DFT results

Crystal & Space group & System & Functional & Volume [Å³/atom] & observed \\
\hline
Te$_2$P$_2$O$_9$ & Cc & +0.5% [100] uniaxial strain & DFT (PBEsol) & 13.3 & unstrained Te2P2O9 (Cc): volume = 13.21 Å³/atom (298 K, diffraction) \\